Calculated properties

Crystal, Space group, Case, Theory, Remark, Result, experiment
BiSbSe2Te, R3m, "sheet, 2 layers", PBE+D3(BJ), -, ionization energy 5.28 eV, -
SnGeO4, P21/c, "(001) surface, 4.9 Å film", RPBE, doubtful: it includes the strain energy of another functional's geometry, surface energy 0.95 J/m², -
NbRu2Al, Fm-3m, "(110) surface, 4.4 Å film", DFT (PBE), -, mean distance to the nearest neighbour 2.532 Å; distance between the film's outermost nuclei 2.294 Å; shortest distance between two atoms 2.494 Å, -
LiCuAg6O4, C2, "As_O, on 1 of 8 sublattice sites", DFT (PBE), -, mean distance from the doped site to its 5 nearest neighbours 2.554 Å; change in volume per atom 4.353 %, -
MoSeTe, P63mc, "atomically thin sheet, 2L", vdW-DF-C09, -, computed band gap 0.68 eV, -
ordered Mg0.25Zn0.75O(11-20) surface, P3m1, 4.9 Å slab, PBE+D3, -, ionization energy 5.93 eV, -
ordered Mg0.4Cd0.2Zn0.4O, R3m, "neutral Zn_i, 30-atom cell, chemical potentials of the pure elements", DFT (PBEsol), -, formation energy 1.59 eV, -
ordered In0.5Ga0.5P0.5As0.5, P3m1, "neutral Ga_As (next to 3 Ga and 1 In), 32-atom cell, chemical potentials of the pure elements", SCAN, doubtful: it includes the strain energy of another functional's geometry, formation energy 1.75 eV, -
Co3NiFe4, Im-3m, "neutral Fe_Ni, 32-atom cell, chemical potentials of the pure elements", DFT (PBE), -, formation energy -0.35 eV, -
GeSb2SeTe3, Cm, -, rev-vdW-DF2, doubtful: the gap is so narrow that the bands may be inverted, hole mass (harmonic mean over directions) 0.105 m_e, -
ordered AlP0.5As0.5(11-20) surface, R3m, 9.9 Å slab, MACE-MPA-0 (machine-learned potential), -, surface energy 0.72 J/m², -
ordered Mg0.5Cd0.5S, P3m1, "neutral v_Cd, calculated in a cell of 36 atoms", DFT (PBEsol), "doubtful: the moment doesn't fit the electron count, so bands are partly filled on this k-mesh", net spin moment of the cell 1.878 μB; largest spin moment on one atom 0.214 μB, -
GaAlO3, R32, "neutral Ga vacancy, 40-atom cell, from the pure elements", r2SCAN meta-GGA, doubtful: it includes the strain energy of another functional's geometry, formation energy 9.44 eV, -
FeAg3, Pm-3m, -, DFT (PBEsol), not the ground state, formation energy 0.39 eV per atom, -
Ag3Pd, Pm-3m, "(111) surface, 11.8 Å film", MACE-MPA-0 (machine-learned potential), -, surface energy 0.84 J/m², -
Na2AuAs, Cmcm, -, DFT (PBE), -, density 5.661 g/cm³; mean distance to the nearest neighbour 2.765 Å; lattice constant a 8.919 Å; lattice constant b 7.066 Å; lattice constant c 5.918 Å; mean distance from As to its 2 nearest neighbours 2.527 Å, a = 8.871 Å (on the paper's own axes)